According to r²SCAN, tetragonal Pt5Cu4 in I4/mmm, #139 (remark: without LO-TO splitting) has a top optical phonon of 196 cm⁻¹.

According to PBEsol, cubic BaSiF6 in Fm-3m, #225 (+3% equibiaxial strain in (001)) has a static permittivity of 6.

According to r2SCANh, tetragonal BeHg3Te4 in I-42m, #121 has a volume of 31 Å³ per atom.

According to TASK, tetragonal AgInGa4S4Se4 in P-42m, #111 (under +1.5% shear between [110] and [001]) has a computed smallest direct gap of 1.802 eV.

According to HSE06, tetragonal Ba2Cu in I4/mmm, #139 (in the Ba2Ag lattice) has a lowest optical phonon at the zone centre (negative if imaginary) of 43.16 cm⁻¹.

At the SG4 level, CdSiF6 in R-3 shows an elastic Debye temperature of 314.1 K.

At the rVV10 level, trigonal TiMo3S2Se6 in P3m1, #156 shows a density of states within about 0.4 eV of the Fermi level of 0.171 states/eV per atom, a shear modulus (Hill average) of 26.48 GPa, a Young's modulus (Hill average) of 67.37 GPa, an elastic constant C11 of 153.9 GPa, an elastic constant C12 of 47.93 GPa and an elastic constant C13 of 13.63 GPa.

At the r²SCAN level, rhombohedral HgCd3S2Se2 in R3m, #160 shows a density of 7.226 g/cm³, a mean distance to the nearest neighbour of 2.775 Å, a lattice constant a of 3.948 Å, a lattice constant c of 38.80 Å and a mean distance from the Hg site to its 6 nearest neighbours of 2.822 Å.

According to MACE-MPA-0+D3(BJ) (machine-learned potential), Al3VO4Cl4 in Fmm2 (on the lattice of Sc3VO4Cl4) (remark: without LO-TO splitting) has a top optical phonon of 556 cm⁻¹.

At the PET-OMat-S (machine-learned potential) level, NbAl2Mn3 in P4/mmm shows a volume of 13 Å³ per atom.

At the rVV10 level, monoclinic Mo3S5Se in Cm, #8 shows a density of states within about 0.2 eV of the Fermi level of 0.484 states/eV per atom, a shear modulus (Hill average) of 31.11 GPa, a Young's modulus (Hill average) of 77.78 GPa and a Poisson's ratio (Hill average) of 0.250.

At the PET-OMAD-S (machine-learned potential) level, rhombohedral AgInSn in R-3m, #166 shows a lowest optical phonon at the zone centre (negative if imaginary) of 36.88 cm⁻¹.

According to HSE06, rhombohedral NaZr2BiTe2 in R-3m, #166 (at 3 GPa) (remark: without LO-TO splitting) has a top optical phonon of 210 cm⁻¹.

According to HSE06, monoclinic MgHgZn2Te2Se2 in C2, #5 has a longitudinal speed of sound in a polycrystal of 3.646 km/s, a transverse speed of sound in a polycrystal of 1.883 km/s and an elastic Debye temperature of 205.7 K.

Experiment gives Si0.4Ge0.6 (alloy, amorphous) an optical gap of 1.41 eV (film, hydrogenated alloy). According to HSE06, orthorhombic ordered Si0.4Ge0.6 in Imma, #74 has a computed band gap of 1.0 eV.

According to r²SCAN, Zr4C2AsSe in P-6m2 has a resistivity at 300 K of 33 μΩ cm.

According to HSE06, rhombohedral Ag2SnGeBr6 in R3, #146 (-4.5% [0001] uniaxial strain, lateral dimensions fixed) has a computed band gap of 3.4 eV.

At the EAM (force field) level, orthorhombic Au5Ag in Cmmm, #65 (under uniaxial strain of -1% in the [010] direction) shows an energy relative to the unstrained cell of 0.247 meV/atom and a uniaxial stress, positive in tension of -0.463 GPa.

At the r²SCAN level, tetragonal Co2TaSi3 in P-4m2, #115 shows a lowest optical phonon at the zone centre (negative if imaginary) of 174.8 cm⁻¹.

According to HSE06, Mg4Cu3In in P4/mmm (remark: without LO-TO splitting) has a top optical phonon of 282 cm⁻¹.

At the r²SCAN level, orthorhombic TaAu in Cmme, #67 (at 10 GPa) (remark: without LO-TO splitting) shows a top optical phonon of 201 cm⁻¹.

At the HISS level, orthorhombic W2Mo in Cmcm, #63 (remark: without LO-TO splitting) shows a top optical phonon of 273 cm⁻¹.

In experiments on Cs2KAgF6 (Fm-3m), the volume is 19.31 Å³/atom (diffraction). At the HSEsol level, double perovskite Cs2KAgF6 shows a volume of 19 Å³ per atom.

At the PBE0 level, cubic MnZrF6 in Fm-3m, #225 shows a volume of 18 Å³ per atom.